Computed values

According to PBEsol, tetragonal Ti2Fe2RhPdAl2 (space group P-4m2, tetragonal) has a volume of 13.1 Å³ per atom.

According to PBEsol, Cd3Zn2Te5 (space group Cm) (+1.6% biaxial strain in the (100) plane) has a volume of 31.8 Å³ per atom.

According to HSE06, orthorhombic In2Te (space group Cmcm, orthorhombic) (at 4 GPa) has a volume of 27.7 Å³ per atom.

At the PBEsol level, Ca4Mn3Zn (space group Pmm2) shows a volume of 25.0 Å³ per atom.

At the rev-vdW-DF2 level, eriochalcite (H4CuO2Cl2) (at 5 GPa) shows a volume of 10.4 Å³ per atom. When H4CuO2Cl2 (Pmna) at ambient pressure is measured, the volume is 12.30 Å³/atom (100 K, diffraction).

At the r²SCAN level, CdSnBr6 (space group P-3) shows a volume of 32.3 Å³ per atom.

At the WC level, tetragonal ZrNbSi2P2 (space group P4mm, tetragonal) shows a volume of 15.8 Å³ per atom.

According to LDA, 3R-NbS2 has a volume of 18.0 Å³ per atom.

According to MACE-MPA-0 (machine-learned potential), orthorhombic IrAlO4 (space group Pmmm, orthorhombic) (Pmmm order with 0% unlike pairs) has a volume of 10.3 Å³ per atom.

According to PBEsol, Mn4Co8ZnIn3 (space group Pm-3m) (-0.5% biaxial strain in the (110) plane) has a volume of 12.2 Å³ per atom.

At the LDA level, MnNi3Ga2 (space group P-3m1) (spins parallel) shows a volume of 11.4 Å³ per atom.

According to PBEsol, tetragonal NbN (space group I4_1md, tetragonal) has a volume of 10.7 Å³ per atom. As measured, NbN (Fm-3m) has a volume of 10.52 Å³/atom (diffraction).